Calculated properties

Crystal & Symmetry & Case & Method & Remark & Result & lab value \\
\hline
Al$_{4}$InN$_{6}$Sc & Cm & Al-site Pb (site 2 of 2), 1 out of 12 & LAK & - & net μ$_{spin}$ per cell 1 μ_B; highest spin magnetic moment among all atomic sites 0.164 μ_B & - \\
Cd$_{3}$Ir$_{3}$LaTh$_{2}$ & Amm2 & - & optB88-vdW & - & density of electronic states g(E) within roughly 0.4 eV on either side of the Fermi level 0.661 states/eV per atom & - \\
TlSe-type TlInTe2 & I4/mcm & (101) surface, 5.4 Å film & PBE & - & electron affinity 3.89 eV & - \\
C$_{2}$PbSi & P-4m2 & - & HSE06 & - & calculated energy gap 1.85 eV & - \\
CuPt-ordered GaInP$_{2}$ & R3m & - & PBEsol+D3(BJ) & - & calculated energy gap 0.70 eV & band gap 1.85 eV (CuPt-ordered, 298 K, ordered alloy, smallest gap observed) \\
MgGa3 & P63/mmc & Al substituting for Mg, 1 in 6 & r²SCAN & doubtful & density of electronic states g(E) within roughly 0.4 eV on either side of the Fermi level 0.415 states/eV per atom & - \\
Al$_{4}$AsP$_{2}$Sb(11-20) surface & R3m & 4.1 Å slab & HSE06 & - & ionization energy 6.11 eV & - \\
AsGaInP & R3m & neutral Ga self-interstitial, biaxial ε$_{∥}$ = +1.5%, (0001) plane in the ordered lattice's basis, cell size 28 atoms & LDA & - & maximum host-atom displacement 0.094 Å & - \\
CrMo$_{3}$N$_{4}$ & P-6m2 & Cr-site Cu, 1 out of 4 & PBEsol & - & density of electronic states g(E) within roughly 0.4 eV on either side of the Fermi level 0.479 states/eV per atom & - \\
Bi$_{2}$PbSn & P3m1 & - & PBE & - & average volume per atom 38.6 Å3/atom & - \\
PtSn$_{4}$(110) surface & Ccce & 8.3 Å slab & LDA & - & electron work function 4.42 eV & PtSn4 (orthorhombic PtSn4, Ccce): work function 4.7 eV (film, (010) face, photoemission secondary electron cut-off) \\
Pt2Mo-type Ni$_{2}$V(010) surface & - & 7.1 Å slab & PBEsol & doubtful: it includes the strain energy of another functional's geometry & surface formation energy 3.56 J m-2 & - \\